Simulation summary

At the DFT-PBE level, monoclinic PtSnS4 in #10 shows an electron band mass of 0.48 m_0.
According to PBE+D3, C substituting for P in Li4Zn4As3P in P-43m (1 in 4) (remark: doubtful: it includes the strain energy of another functional's geometry) has a substitutional energy of 3.1 eV.
According to DFT-PBEsol, an orthorhombic NiFe4(0 1 0) slab in #69 (7.8 Å thin film) has a net magnetic moment μ of 2.1 Bohr magnetons per atom.
At the PET-OMat-S (machine-learned potential) level, trigonal Ni2RuSi6 in #164 shows a lowest zone-center optical phonon frequency (negative if imaginary) of 65.01 1/cm.
According to DFT (LDA), antimony incorporated on the silicon sublattice in tetragonal Ni2HfSi2 in #139 (substitution level 1/10) (remark: doubtful: it includes the strain energy of another functional's geometry) has a substitutional energy of 2.0 eV.
Experimentally, PbSrO3 (Pnma) has a formation enthalpy of -949.4 kJ/mol, or -1.968 eV/atom (powder, 298.15 K, isoperibol solution calorimetry in 6M HCl). At the SevenNet-0 (machine-learned potential) level, orthorhombic PbSrO3 in #74 shows an E_f of -1.8 eV/atom.
At the DFT (r2SCAN) level, RbPb2AsBr2 in P-6m2 shows a calculated lowest direct bandgap of 0.415 eV.
According to DFT-PBEsol, orthorhombic W2TaN3 in #38 (biaxial ε∥ = -1.5% in (100) ({0001} in hexagonal indices)) has a mean density of states in a window of roughly ±0.4 eV centred on EF of 0.418 states/eV per atom.
At the DFT-PBE level, CsCl-type RhMg in #221 (remark: doubtful: it includes the strain energy of another functional's geometry) shows an E_f of -0.3 eV/atom.
According to DFT-PBEsol, chlorine incorporated on the oxygen sublattice (site 3 of 4) in orthorhombic ordered Mg0.75Zn0.25O in #25 (substitution level 1/16) has an a-axis lattice constant of 3.551 Å, a lattice constant b of 4.326 Å, a cell parameter along the c axis of 6.125 Å, an average distance from the impurity site to the 5 nearest atoms of 2.380 Å and a change in cell volume per atom of 5.718 %.
According to HSEsol, the (010) surface of Pb2ZrTiO6 in Amm2 (8.0 Å film) has a calculated VBM–CBM gap of 3.8 eV.
According to DFT-PBEsol, a freestanding sheet of SnHf2SO5 (remark: doubtful) has a hole eff. mass (directional harmonic avg.) of 0.404 m_0.
According to DFT-PBE, an inverse Heusler CoMn2Si(1 1 0) slab (6.0 Å thin film) (remark: doubtful) has an E_surf of 2.4 J m⁻².
At the PET-OMat-S (machine-learned potential) level, In4NP2As in R3m shows a second-order elastic constant C44 of 26.49 GPa.
At the PBE+D3(BJ) level, silicon incorporated on the aluminum sublattice in tetragonal ordered Ga0.5Al0.5As in #115 (1-in-8 doping, with +2% equibiaxial strain parallel to (001)) shows a substitutional energy of 1.8 eV.
At the DFT (r2SCAN) level, 4Hc-TaSe2 in P63mc (remark: doubtful) shows a mean density of states in a window of roughly ±0.4 eV centred on EF of 0.613 states/eV per atom.
At the DFT-PBEsol level, gallium incorporated on the gold sublattice in rhombohedral AuPd in #166 (substitution level 1/16) shows a mean density of states in a window of roughly ±0.4 eV centred on EF of 0.597 states/eV per atom.
At the DFT (r2SCAN) level, rhombohedral ordered Hf0.2Ti0.8N in #166 shows a mean density of states in a window of roughly ±0.4 eV centred on EF of 0.394 states/eV per atom.
Measurements on In2S3 (I41/amd) find a band gap of 2.1 eV. At the HSE06@PBE level, epsilon-In2S3 (remark: doubtful) shows a calculated largest spacing between adjacent energy levels near the Fermi level of 1.532 eV and a calculated HOMO-LUMO gap of 1.532 eV.
According to DFT-PBEsol, monoclinic NbTaO5 in #12 has a volume per atom of 14 Å³/atom.
At the MACE-MPA-0 (machine-learned potential) level, hexagonal WVN2 in #187 shows an E_f of -0.6 eV/atom.
At the DFT-PBEsol level, a slab cut parallel to the (10-11) plane of Ni3S2 (thickness of about 8 Å, with substitution of the outermost Ni by V) shows a mean density of states in a window of roughly ±0.2 eV centred on EF of 0.846 states/eV per atom, a spin polarization ratio near the Fermi energy of 48.41 % and a largest atomic spin magnetic moment of 2.027 μB.
At the DFT-PBE level, hexagonal MoNbSe4 in #187 shows a mean density of states in a window of roughly ±0.4 eV centred on EF of 0.401 states/eV per atom.
At the revPBE level, a slab cut parallel to the (100) plane of CuAu2Pt3 (approximately 9 Å thick, indexed in the ordered unit cell, with Ag on the outermost Au sites) shows a work function of 4.4 eV.